* BC8 germanium: PET-OMAD-S (machine-learned potential) volume per atom 20.9 Å^3/atom [expt.: Ge (Fd-3m): volume 22.63 Å³/atom (298 K, diffraction)]
* ordered YInGa$_{1.5}$Al$_{0.5}$N$_4$ [Pm, No. 6]: LDA volume per atom 13.6 Å^3/atom
* vanadium monoboride [Fm$\bar{3}$m, No. 225]: PET-MAD-S 1.6 (machine-learned potential) volume per atom 9.8 Å^3/atom [expt.: VB (Cmcm): volume 9.43 Å³/atom (diffraction)]
* sodium tetrachlorobismuthate [C2/m, No. 12]: PBE+D3(BJ) volume per atom 28.1 Å^3/atom
* LuGaO$_3$ [P6$_3$/mmc, No. 194]: MACE-MPA-0 (machine-learned potential) volume per atom 12.1 Å^3/atom
* dicesium oxide [R$\bar{3}$m, No. 166]: PET-OMat-S+D3(BJ) (machine-learned potential) (remark: doubtful: it relaxed to a cell whose proportions differ from the given one's by over 8%) volume per atom 33.8 Å^3/atom [expt.: volume 33.10 Å³/atom (diffraction)]
* TaSiC2 [P3m1]: PBEsol volume per atom 12.1 Å^3/atom
* hcp platinum [P6$_3$/mmc, No. 194]: MEAM (force field) volume per atom 15.0 Å^3/atom [expt.: Pt (Fm-3m): volume 15.09 Å³/atom (diffraction)]
* In3GaAlPAs4 [Cm]: PET-OMat-S (machine-learned potential) volume per atom 26.4 Å^3/atom
* ordered Mg$_{0.5}$Cd$_{0.25}$Zn$_{0.25}$S [Pm, No. 6]: PET-MAD-S 1.6 (machine-learned potential) volume per atom 22.5 Å^3/atom
* GaSc3O6 [R3]: PBE volume per atom 11.5 Å^3/atom
* Cd3SSe2 [Cmc21]: MACE-MPA-0+D3(BJ) (machine-learned potential) volume per atom 27.7 Å^3/atom
* InAlPAs [Pmm2]: LDA volume per atom 23.4 Å^3/atom
* ordered InSe$_{0.75}$S$_{0.25}$ [Pm$\bar{3}$m, No. 221]: r2SCAN volume per atom 24.6 Å^3/atom
* ScGa3O6 [R3]: PBE volume per atom 10.6 Å^3/atom
* FePtNi [P3m1, No. 156]: PBE volume per atom 13.1 Å^3/atom
* rhombohedral KNbO3 [R3m]: SevenNet-l3i5 (machine-learned potential) volume per atom 13.7 Å^3/atom [expt.: KNbO3 (P4mm): volume 12.98 Å³/atom (diffraction)]
* ordered CdSe$_{0.25}$S$_{0.75}$ [P$\bar{4}$3m, No. 215]: MACE-MPA-0 (machine-learned potential) volume per atom 27.2 Å^3/atom
* LaCI [C2/m, No. 12]: PBE+D3(BJ) volume per atom 27.8 Å^3/atom
* NbWSe$_4$ [Pm, No. 6]: PBE+D3(BJ) volume per atom 20.2 Å^3/atom
* La$_2$BiGaBr$_3$ [P4/mmm, No. 123]: PBE volume per atom 34.6 Å^3/atom
* YScNb$_2$O$_8$ [P2, No. 3]: PBE volume per atom 12.4 Å^3/atom
* Cd2SSe [P63mc]: r2SCAN volume per atom 27.1 Å^3/atom
* ordered Cs$_{0.25}$Rb$_{0.75}$Cl [Pm$\bar{3}$m, No. 221]: PBEsol volume per atom 36.8 Å^3/atom